Simulation summary

[HSE] ZnScInSe3 [Cmcm, no. 63]: computed direct gap Eg^dir = 1.90 eV, computed energy gap including spin-orbit interaction = 1.72 eV
[r²SCAN+U] KZnFeF6 [Imma, no. 74]: computed direct gap Eg^dir = 2.88 eV
[HSE] K3Pu3SnSe8 [R-3m, no. 166]: computed direct gap Eg^dir = 0.10 eV
[r²SCAN+rVV10] HgS [I-43m, no. 217]: computed direct gap Eg^dir = 0.55 eV, computed energy gap including spin-orbit interaction = 0.38 eV [observed: HgS (α (cinnabar, hexagonal), P3121): band gap 2.0 eV; HgS (α (trigonal)): band gap 2.0 eV]
[HSE] hexagonal RbMgF3 [P6_3/mmc, no. 194]: computed direct gap Eg^dir = 9.30 eV, computed energy gap including spin-orbit interaction = 9.30 eV
[r²SCAN] BaPbCu2F8 [I422, no. 97]: computed direct gap Eg^dir = 2.41 eV, computed energy gap including spin-orbit interaction = 2.29 eV
[r²SCAN] RaSrO2 [R-3m]: computed direct gap Eg^dir = 2.92 eV, computed energy gap including spin-orbit interaction = 2.80 eV
[HSE] ordered Ba0.5Sr0.5F2 [I4_1/amd, no. 141]: computed direct gap Eg^dir = 8.92 eV, computed energy gap including spin-orbit interaction = 8.75 eV
[HSE] chalcopyrite CuInS2 [I-42d]: computed direct gap Eg^dir = 1.20 eV, computed energy gap including spin-orbit interaction = 1.17 eV [observed: band gap 1.5 eV (chalcopyrite, 298 K), band gap 1.53 eV (chalcopyrite, single crystal, 300 K, spectroscopic ellipsometry)]
[HSE] ordered Hf0.5Ti0.5S2 [P2/m, no. 10]: computed direct gap Eg^dir = 1.29 eV, computed energy gap including spin-orbit interaction = 1.08 eV, computed min. direct gap (incl. SOC) = 1.23 eV
[HSE] Rb4GeO4 [P2_1/c, no. 14]: computed direct gap Eg^dir = 4.30 eV, computed energy gap including spin-orbit interaction = 4.21 eV
[HSE] Tl2AuBr5 [C2/m, no. 12]: computed direct gap Eg^dir = 1.57 eV, computed energy gap including spin-orbit interaction = 1.37 eV, computed min. direct gap (incl. SOC) = 1.56 eV